Co2Mn3Cr3O16 in Cm | r²SCAN+U | energy of formation: -1.60 eV per atom
VCrNiIr in Pmmm | r²SCAN | states at Fermi level with spin-orbit coupling: 0.80 per eV per atom | cohesive energy with spin-orbit coupling: 5.03 eV/atom
C5H9NO6P2S in P-1 | r²SCAN+rVV10 | mean Bader basin volume (C): 9.7 Å³ | mean Bader basin volume (H): 3.5 Å³ | mean Bader basin volume (P): 3.5 Å³ | mean Bader basin volume (O): 17.3 Å³ | mean Bader basin volume (N): 12.9 Å³ | mean Bader basin volume (S): 23.1 Å³
Zn2AlO2N in Cmc21 | r²SCAN | bulk modulus: 164 GPa
GaTe in R-3m | r²SCAN+rVV10 | gap slope with pressure: -218 meV/GPa | calculated gap slope with log volume: 5.09 eV | calculated least direct gap slope with log volume: 0.40 eV | hydrostatic bulk modulus: 23.4 GPa [lab value: GaTe (C2/m): bulk modulus 30 GPa (lattice constants under pressure)]
Tl2MoI6 in R-3 | r²SCAN+U+rVV10 | energy of formation: -0.49 eV per atom
K2BaInAs2 in Pmc21 | r²SCAN+rVV10 | unscreened plasma energy of free electrons: 1.78 eV | least unscreened plasma energy over polarisations: 0.44 eV | lowest plasmon: 0.81 eV | interband onset: 0.96 eV | width of clear window above plasmon: 0.15 eV | sunlight absorbed by an opaque piece: 69 %
Ba4ZrSe6 in R-3c | r²SCAN+rVV10 shifted to the HSE06 gap | refractive index at 589 nm (across c): 2.84 | refractive index at 589 nm (along c): 2.81
C17H12N2O3 in Cc | r²SCAN+rVV10 | energy above hull: 187 meV/atom | cohesive energy: 5.40 eV/atom | density: 1.54 g/cm³
MoCrNiIr in Pmmm | r²SCAN | electrons per atom (filled shells, Ir 5d): 7.9 | band centre from the Fermi level (filled shells, Ir 5d): -3.72 eV
K3Bi2ScTe6 in C2/m | r²SCAN+rVV10 | electrons per atom (filled shells, K 3p): 6.0 | band centre from the valence band top (filled shells, K 3p): -13.75 eV | electrons per atom (filled shells, Bi 6s): 2.0 | band centre from the valence band top (filled shells, Bi 6s): -10.26 eV | electrons per atom (filled shells, Bi 6p): 2.5 | electrons per atom (filled shells, Sc 3d): 1.6
Sb16S3 in R-3m | r²SCAN+rVV10 | interband ε2 (0.5 eV): 47 | interband ε2 (0.75 eV): 34 | interband ε2 (1 eV): 34 | interband ε2 (1.25 eV): 41 | interband ε2 (1.5 eV): 43 | interband ε2 (2 eV): 38